Calculated properties

Crystal	Symmetry	Case	Method	Result	experiment
Ba<sub>2</sub>Al<sub>2</sub>GeSi	Pmm2, No. 25	-	rev-vdW-DF2	mass per unit volume 4.29 g/cm3; electronic DOS g(E<sub>F</sub>) 0.52 per eV per atom	-
YAl	Cmcm, No. 63	-	r2SCAN	formation energy per atom -0.47 eV per atom	-
ordered SiI<sub>0.5</sub>Cl<sub>0.5</sub>	P3m1, No. 156	-	r2SCAN+rVV10 with independent particles and HSE06's gap, at long wavelengths	Δn(ω→0) in the IPA 0.001; zero-frequency IPA refractive index n(0) 2.39	-
defect chalcopyrite cadmium gallium telluride	I-4, No. 82	-	GW (G0W0 from r2SCAN)	calculated E<sub>g</sub> 2.27 eV	-
NaH (sodium hydride)	P6<sub>3</sub>/mmc, No. 194	carriers: holes	a thermal average over PBEsol's bands (fitted to HSE06's)	hole conductivity effective mass (HSE06 bands) 1.484 m_e	-
AlB2-type BaGa<sub>2</sub>	P6/mmm, No. 191	-	r2SCAN	r2SCAN resistivity of a square wire of width 8 nm at 300 K 84.2 μΩ·cm	-
rhombohedral lanthanum gallium oxide	R-3c, No. 167	-	r2SCAN	total magnetic moment per atom 0.00 Bohr magnetons per atom	-
KB<sub>5</sub>C	P4mm, No. 99	-	r2SCAN	mean atomic volume 10.0 Å^3/atom	-
YSc<sub>2</sub>SbTe<sub>2</sub>	P6<sub>3</sub>/mmc, No. 194	-	r2SCAN	mass per unit volume 5.71 g/cm3; energy of cohesion 4.55 eV per atom; electronic DOS g(E<sub>F</sub>) 0.46 per eV per atom	-
CsF<sub>3</sub> (caesium trifluoride)	R-3m, No. 166	-	r2SCAN+rVV10	mass per unit volume 4.26 g/cm3; energy of cohesion 2.50 eV per atom	-
AgSbBr<sub>4</sub>	P2/c, No. 13	-	r2SCAN+rVV10	total magnetic moment per atom 0.00 Bohr magnetons per atom	-
Ba<sub>2</sub>Pt	P-3m1, No. 164	-	r2SCAN+rVV10	exfoliation energy (E<sub>exf</sub>) 32.5 meV/Å^2	-
MoO<sub>3</sub> (molybdic oxide)	Cmcm, No. 63	-	r2SCAN+rVV10, harmonic	min ω<sub>opt</sub>(Γ) (r2SCAN, < 0 if imaginary) 94 1/cm; largest vibrational wavenumber at the Brillouin-zone centre (r2SCAN, LO shift omitted) 968 1/cm; lowest cell-doubling phonon frequency (r2SCAN, negative if imaginary) -81 1/cm; max. imag. phonon freq. (r2SCAN, listed as negative, 0 if none) -81 1/cm; ω<sub>max</sub> (r2SCAN) 1050 1/cm	MoO3 (α, orthorhombic, Pnma): highest zone-centre phonon 995 cm⁻¹ (powder, Raman-active modes only, Raman scattering)
CuZrTe2	P3m1	-	r2SCAN	mass per unit volume 6.61 g/cm3; energy of cohesion 4.11 eV per atom; electronic DOS g(E<sub>F</sub>) 0.38 per eV per atom	-
CsGaOCl<sub>2</sub>	Pbcm, No. 57	temperature: 300	Boltzmann equation in PET-MAD, on a structure that the potential relaxed and DFT didn't	off-diagonal share of the lattice thermal conductivity at 300 K in an MLIP-based BTE calculation 16 %; four-phonon scattering fraction for heat-carrying phonons at 300 K (BTE, MLIP) 17 %; mean free path above which phonons carry half of the heat at 300 K (Boltzmann transport, machine-learned potential) 5.0 nm	-
AgAlS<sub>2</sub> (silver aluminum disulfide)	P3m1, No. 156	-	HSE06	calculated E<sub>g</sub> 2.89 eV	AgAlS2 (I-42d): band gap 3.13 eV (single crystal, room-temperature gap)
Li<sub>3</sub>TaO<sub>4</sub> (trilithium tantalate)	I4/mmm, No. 139	-	r2SCAN	mass per unit volume 6.20 g/cm3; energy of cohesion 5.66 eV per atom	-
NiScO<sub>3</sub>	R3, No. 146	-	r2SCAN+U	calculated E<sub>g</sub> 0.73 eV	-
TlGaCl<sub>4</sub> (thallium(I) tetrachlorogallate)	I4<sub>1</sub>/a, No. 88	-	r2SCAN	formation energy per atom -1.36 eV per atom	-
Sr<sub>2</sub>H<sub>2</sub>(BH<sub>4</sub>)I	Pmm2, No. 25	-	r2SCAN	mean atomic volume 15.0 Å^3/atom	-
HfGeTe<sub>2</sub>Se	P2<sub>1</sub>/m, No. 11	-	r2SCAN+rVV10	mass per unit volume 6.61 g/cm3; energy relative to competing phases 32 meV atom⁻¹; energy of cohesion 4.44 eV per atom	-
Zr<sub>4</sub>CN<sub>3</sub>	Pm-3m, No. 221	-	r2SCAN	photon-energy span of the optically clear window above the lowest-lying plasmon mode 0.00 eV; hyperbolic window width ΔE 0.00 eV; C* value in CIELAB colour space 70; L* colour parameter 88; colour coordinate a* -7; colour coordinate b* 69	-
CaZnSn	P63mc	-	r2SCAN	phonon-limited electrical resistivity at 300 K in the lowest-resistivity direction 31.98 μΩ·cm; ratio of the largest to the smallest principal resistivity 1.92; phonon-limited resistivity at 77 K from the Ziman formula (r2SCAN) 6.79 μΩ·cm; temperature coefficient of resistivity (TCR) due to electron-phonon scattering at 300 K, calculated with r2SCAN 0.354 % per K; r2SCAN Drude scattering time τ at 300 K 47.4 fs; plasma energy ħω_p (r2SCAN) 1.65 eV	-
Li<sub>2</sub>ZnGa	F-43m, No. 216	-	r2SCAN	bulk resistivity at room temperature 7.0 μΩ·cm	-